First-principles data

- MgHg4STe4 (Imm2), -2% uniaxial strain along [001]: MACE-MPA-0 (machine-learned potential) (remark: without LO-TO splitting) highest optical phonon frequency at Γ 255 cm-1
- tetragonal MgHfZn6 (#123): PBEsol (remark: without LO-TO splitting) highest optical phonon frequency at Γ 262 cm-1
- tetragonal HfV2Al4 (#139): r2SCAN (remark: without LO-TO splitting) highest optical phonon frequency at Γ 422 cm-1
- triclinic AgSeO4 (#2): MACE-MPA-0 (machine-learned potential) (remark: without LO-TO splitting) highest optical phonon frequency at Γ 725 cm-1
- trigonal Cd2Zn4S3Se3 (#156), -0.5% biaxial strain in the (10-10) plane: Stillinger-Weber (force field) (remark: without LO-TO splitting) highest optical phonon frequency at Γ 435 cm-1
- monoclinic Na2ScAsS4 (#10): r2SCAN+D3(BJ)-ATM (remark: without LO-TO splitting) highest optical phonon frequency at Γ 330 cm-1
- cubic Fr2BaSrF6 (#225), +2% biaxial strain in the (111) plane: PBEsol (remark: without LO-TO splitting) highest optical phonon frequency at Γ 416 cm-1
- tetragonal Ba2GaTaO6 (#123): PET-OMAD-S (machine-learned potential) (remark: without LO-TO splitting) highest optical phonon frequency at Γ 691 cm-1
- tetragonal Hf2Ge (#140), -1% biaxial strain in the (001) plane: HISS (remark: without LO-TO splitting) highest optical phonon frequency at Γ 257 cm-1
- gamma-Ge3N4, +1% uniaxial strain along [001]: HSE06 (remark: without LO-TO splitting) highest optical phonon frequency at Γ 872 cm-1 [lab value: unstrained Ge3N4 (Fd-3m): highest zone-centre phonon = 854 cm⁻¹ (polycrystal, Raman)]
- orthorhombic TiNiSi (#62): PBEsol (remark: without LO-TO splitting) highest optical phonon frequency at Γ 436 cm-1
- KBC (P63/mmc): SevenNet-0 (machine-learned potential) (remark: doubtful: it relaxed to a cell whose proportions differ from the given one's by over 8%; without LO-TO splitting) highest optical phonon frequency at Γ 906 cm-1
- tetragonal Au2ZnAsS4 (#121): PBEsol (remark: without LO-TO splitting) highest optical phonon frequency at Γ 287 cm-1
- In3Ga2P4Sb (Cm), +1.5% shear strain between [100] and [010]: MACE-MPA-0 (machine-learned potential) (remark: without LO-TO splitting) highest optical phonon frequency at Γ 335 cm-1
- rhombohedral InGa2B2As5 (#160), at 1.5 GPa: PET-OMat-S (machine-learned potential) (remark: without LO-TO splitting) highest optical phonon frequency at Γ 622 cm-1
- tetragonal Au2AgIn2Sn (#115), -1.5% biaxial strain in the (001) plane: PBEsol (remark: without LO-TO splitting) highest optical phonon frequency at Γ 156 cm-1